1. HfZrCS(112̄0) surface in R3m, thickness t = 10.1 Å: DFT (PBEsol) surface energy 2.60 J/m2
2. Nb₅V₃Pd in Imm2: DFT (r2SCAN) mean distance from V to its 8 nearest neighbours 2.723 Å
3. orthorhombic silver indium selenide: MACE-MPA-0 (machine-learned potential) volume 29.2 Å³/atom; vs measured: AgInSe2 (I-42d): volume = 27.27 Å³/atom (diffraction)
4. MgC2 in P42/mnm, Cl substituting for Mg, 1 in 16: rev-vdW-DF2 net spin moment of the cell 0.998 μB, largest spin moment on one atom 0.309 μB